First-principles data

Within vdW-DF3-opt1, MgVGe [P4/nmm, tetragonal] (at 2 GPa) is found to have a volume of 16 Å³ per atom.
ZrSiO4 [I4_1/amd, tetragonal] (-1% biaxial strain in the (110) plane) was studied in rigid-ion Morse (force field), where its volume equals 11 Å³ per atom. As measured, unstrained ZrSiO4 (I41/amd) has a volume of 10.99 Å³/atom (diffraction).
Within SCAN+rVV10, Tl2H2I3Br [Fmm2] (-0.5% biaxial strain in the (001) plane) is found to have a volume of 31 Å³ per atom.
Within r²SCAN, Pd3Si [C2/m, monoclinic] is found to have a volume of 14 Å³ per atom.
CoPt2Ni [P-1] was studied in HSE06, where its theoretical band gap equals 0.0 eV.
Within r²SCAN, Hf2NbV5S12 [P1] (remark: doubtful) is found to have an electron effective mass of 1.77 electron masses.
Within PBEsol, antiperovskite Y3AlC (remark: without LO-TO splitting) is found to have a highest zone-center phonon of 313 cm⁻¹.
B3AlP3As [Pmm2, orthorhombic] was studied in HSE06, where its theoretical smallest direct gap equals 0.732 eV.
Within optB88-vdW, InGa4Sb5 [R3m, rhombohedral] (at 1.5 GPa) is found to have a theoretical band gap of 0.0 eV.
LiNi2Si [Fm-3m, cubic] was studied in r2SCAN+rVV10, where its density of states within about 0.2 eV of the Fermi level equals 0.562 states/eV per atom and its mean Fermi velocity equals 5.214 10⁵ m/s.
ScRhNi2 [P4/mmm, tetragonal] was studied in MS-B86bl, where its volume equals 13 Å³ per atom.
SrMg3O4 [Pm-3m, cubic] was studied in r²SCAN, where its formation energy equals -2.6 eV per atom.
Lu3AlC [Pm-3m, cubic] (on the lattice of Sc3AlC) was studied in WC, where its density of states within about 0.2 eV of the Fermi level equals 0.252 states/eV per atom.
HfIn3N4 [Pm-3m] (+0.8% biaxial strain in the (110) plane) was studied in PBEsol, where its lowest optical phonon at the zone centre (negative if imaginary) equals 89.27 cm⁻¹.
Within PBEsol, La2CuAsS5 [Ima2, orthorhombic] is found to have a volume of 20 Å³ per atom.
Within HSE03, AgGaSe2 [R-3m, rhombohedral] (on the lattice of AgAlSe2) is found to have a theoretical band gap of 0.7 eV. Experiment gives unstrained AgGaSe2 (chalcopyrite, I-42d) a band gap of 1.74 eV (direct).
Within HSE06, beta-PbO2 is found to have a theoretical band gap of 0.4 eV. When it is measured, the optical gap is 1.7 eV (β).
Within PBEsol, In3AlN4 [P-43m, cubic] (-1% biaxial strain in the (001) plane) is found to have a volume of 14 Å³ per atom.
Ba2TiMnO6 [Fm-3m, cubic] (on the lattice of Ba2ZrMnO6) was studied in HSE06, where its lowest optical phonon at the zone centre (negative if imaginary) equals -332.6 cm⁻¹.
Within WC, t-ZrO2 is found to have a theoretical band gap of 4.0 eV. As measured, it has a band gap of 5.8 eV (tetragonal).
Within PBEsol0, NiWO4 [P2/c, monoclinic] (+1% biaxial strain in the (001) plane) (remark: not the ground state) is found to have a magnetic moment of 0.3 μB per atom.
Within r²SCAN, Sr2AuAs [Fm-3m, cubic] is found to have a lowest optical phonon at the zone centre (negative if imaginary) of 63.96 cm⁻¹, a mean lattice thermal conductivity at 300 K of 1.356 W/(m K) and a mean lattice thermal conductivity at 300 K with a single isotope of each element of 1.357 W/(m K).
Na2AlGaTe4 [I-42m, tetragonal] was studied in HSE06, where its theoretical band gap equals 1.4 eV.
Within PBEsol, CsCuCdTe2 [Cmme] is found to have a bulk modulus of 17 GPa.